{"formula": "beta-MnS", "xc": "revTPSS", "remark": "without LO-TO splitting", "highest Γ-point phonon frequency [cm^-1]": 287, "observed": "MnS (rock salt, Fm-3m): highest zone-centre phonon 185 cm⁻¹ (infrared reflectance)"}
{"formula": "zero-dimensional perovskite Cs4PbBr6", "sg": "R-3c", "xc": "rVV10", "remark": "without LO-TO splitting", "highest Γ-point phonon frequency [cm^-1]": 123, "observed": "Cs4PbBr6 (R-3c): highest zone-centre phonon 126 cm⁻¹ (film, Raman spectroscopy)"}